Calculations on wurtz-stannite Li2CdGeS4 with HSE06+D3 yield a computed E_gap of 3.63 eV. In experiments on it, the optical gap is 3.1 eV (at an unstated temperature, by diffuse reflectance).

Calculations on monoclinic MgV10Cu7 [C2/m] with r²SCAN yield a ρ_calc of 6.90 g/cm³, an energy above the convex hull of competing phases of 43 meV per atom, a cohesive energy E_c of 4.18 eV/atom and a total DOS at the Fermi energy of 0.68 per eV per atom.

With r²SCAN, we obtain for monoclinic V2GeP3 [Cm] a magnetization M of 0.00 μB per atom.

With r²SCAN, we obtain for the (110) surface of Rh2InGa [Fm-3m] a r2SCAN E_ads(H2, molecular) of -0.54 eV.